When TiO2 (anatase, I41/amd) is measured, the band gap is 3.23 eV. When TiO₂ (titanium dioxide) (space group Pnma) is calculated with HSEsol, the calculated energy gap is 4.66 eV.

When InFeO₃ (space group P6₃/mmc) (+1.8% shear strain between [0001] and [11-20]) is calculated with SCAN, the calculated energy gap is 0.00 eV.

When YScInN₃ (space group P3m1) (+1.6% biaxial strain in the (10-10) plane) is calculated with WC, the calculated energy gap is 1.01 eV.

When LuIn₂Bi₂As (space group P6̄m2) is calculated with PBE+D3(BJ), the calculated energy gap is 0.00 eV.

We ran HSE on Au4InSb (space group F-43m) (at 6 GPa) and found that its calculated energy gap is 0.00 eV.

When Li₂PdH₄ (space group I4/mmm) is calculated with GW (G₀W₀@PBE), the calculated energy gap is 2.58 eV.

We ran GGA-PBE on Ag₄CuAl₅ (space group P6̄m2) (+3.38% shear strain between [11-20] and [0001]) and found that its calculated energy gap is 0.00 eV.

When Y2Pd2BiSb (space group R3m) (on the lattice of Y2Ni2BiSb) is calculated with vdW-DF-cx, the calculated energy gap is 0.20 eV.

When ordered Ga₀.₅Al₀.₅N (space group R3m) (R3m order with 25% unlike pairs) is calculated with r²SCAN, the calculated energy gap is 2.90 eV.

In experiments on W0.5Mo0.5SSe (alloy, P63/mmc), the optical gap is 1.74 eV (nanostructure, UV-Vis absorbance). We ran GFN1-xTB (tight binding) on ordered W₀.₅Mo₀.₅SSe (space group P3̄m1) (-1% uniaxial strain along [1-100]) (remark: doubtful: it relaxed to a cell whose proportions differ from the given one's by over 8%) and found that its calculated energy gap is 0.93 eV.

We ran GW (G₀W₀@PBE) on Al₃P₂As (space group P3m1) and found that its calculated energy gap is 2.02 eV.

We ran LDA on Hg₂Mg₄Se₅Te (space group P3m1) and found that its calculated energy gap is 0.00 eV.